hexagonal ZrSeTe (P-6m2, hexagonal), Sb_{Se}, substituted fraction x = 1/8 / PBE+D3(BJ) / substitution energy: 1.81 eV
rhombohedral CuCoSi4(11-20) (R-3m, rhombohedral), d_slab = 7.7 Å / GGA-PBEsol / mean distance to the nearest neighbour: 2.302 Å / distance between the film's outermost nuclei: 6.055 Å / shortest distance between two atoms: 2.243 Å
zinc-blende InP (F-43m) / GGA-PBEsol / lattice constant a: 5.879 Å / density: 4.766 g/cm³ / mean distance to the nearest neighbour: 2.546 Å / mean distance from In to its 4 nearest neighbours: 2.546 Å; vs measured: a = 5.869 Å (zincblende, table headed low temperature), density = 4.787 g/cm³ (300 K)
orthorhombic Co4Rh(010) (Immm, orthorhombic), d_slab = 7.0 Å / GGA-PBEsol / density of states within about 0.2 eV of the Fermi level: 1.311 states/eV per atom / spin polarisation near the Fermi level: -50.84 % / largest spin moment on one atom: 1.839 μB
rhombohedral ZnCdSe2(11-20) (R3m, rhombohedral), d_slab = 4.2 Å / DFT-LDA / electron affinity: 3.87 eV
fcc platinum, neutral H_{i}, 27-atom host supercell, chemical potentials taken from the elemental phases / GGA-PBEsol (remark: doubtful: it includes the strain energy of another functional's geometry) / formation energy: 0.19 eV
Sn2SiGe3 (Cm), (010) surface, 6.4 Å film, hydrogen-capped / HSE06 hybrid DFT / theoretical smallest direct gap: 2.194 eV
cubic Zn2NiLi (Fm-3m, cubic), W_{Li}, with 25% tungsten / GGA-PBEsol / lattice constant a: 5.812 Å / mean distance from the doped site to its 8 nearest neighbours: 2.592 Å / change in volume per atom: 1.642 %
trigonal GaInSe2 (P3m1, trigonal), ultrathin sheet, 2-layer-thick film / PBE0@PBE (remark: doubtful) / electron affinity: 4.12 eV
zinc-blende CdSe (F-43m) / HSE06@PBE / theoretical widest gap near the Fermi level: 1.312 eV / theoretical gap between filled and empty levels: 1.312 eV; vs measured: band gap = 1.7 eV (sphalerite, 300 K, direct)
orthorhombic bismuth selenide (Pnma, orthorhombic), neutral V_{Se} (site 2 of 3), Bi-rich limit, 40-atom supercell / PBE+D3(BJ) / formation energy: 1.07 eV
phi-In2Ag (I4/mcm, tetragonal), neutral V_{In}, Ag-rich limit, 24-atom supercell / GGA-PBE / formation energy: 0.62 eV
monoclinic Ge2SSe (P2_1/m, monoclinic), ultrathin sheet, 1-layer slab / PBE0@PBE / theoretical smallest direct gap: 2.407 eV; vs measured: bulk Ge2SSe (alloy, Pnma): smallest direct gap = 1.38 eV (polarised absorption and photoreflectance)
wurtzite silicon carbide / AM05 / theoretical widest gap near the Fermi level: 2.133 eV / theoretical gap between filled and empty levels: 2.133 eV; vs measured: band gap = 3.2 eV (2H)
Hf2TiSnO8 (Immm), neutral O vacancy (next to 1 Hf, 1 Sn and 1 Ti), 24-atom cell, from the pure elements / GGA-PBE (remark: doubtful: it includes the strain energy of another functional's geometry) / formation energy: 3.69 eV
Cd3HgTe4 (P-43m) / GGA-PBEsol / density: 6.356 g/cm³ / mean distance to the nearest neighbour: 2.811 Å / lattice constant a: 6.494 Å / mean distance from Hg to its 4 nearest neighbours: 2.820 Å / mean distance from Cd to its 4 nearest neighbours: 2.809 Å
ZnCdPt2, film with its surfaces parallel to the (110) planes, ca. 8 Å thick / GGA-PBEsol / lattice constant a: 4.100 Å / lattice constant b: 7.295 Å / mean distance to the nearest neighbour: 2.641 Å / height between the outermost atoms: 6.557 Å
tetragonal BiInCuZr(100) (P4/nmm, tetragonal), d_slab = 4.2 Å / WC / work function: 4.34 eV
hexagonal GaInSSe (P-6m2, hexagonal), P_{S}, substituted fraction x = 1/8 / PBE+D3(BJ) / lattice constant a: 3.818 Å / lattice constant c: 15.97 Å / mean distance from the doped site to its 3 nearest neighbours: 2.362 Å / change in volume per atom: -0.917 %
CdI2-type hafnium diselenide, ultrathin sheet, 1-layer slab / PBE+D3(BJ) / cleavage energy: 0.43 J/m²
Ba2RuSnO6 (Fm-3m) / r2SCAN meta-GGA / magnetic moment: 0.22 μB per atom
rhombohedral NbSiC2(11-20) (R3m, rhombohedral), d_slab = 8.0 Å / GGA-PBEsol / mean distance to the nearest neighbour: 1.902 Å / distance between the film's outermost nuclei: 6.495 Å / shortest distance between two atoms: 1.811 Å
hexagonal Mn2SeTe (P-6m2, hexagonal), Sb_{Se}, substituted fraction x = 1/9 / PET-OMat-S (machine-learned potential) / substitution energy: 0.75 eV
orthorhombic Cu3Co7 (Amm2, orthorhombic) / r2SCAN meta-GGA / density of states within about 0.4 eV of the Fermi level: 0.721 states/eV per atom / spin polarisation near the Fermi level: -62.02 % / largest spin moment on one atom: 1.916 μB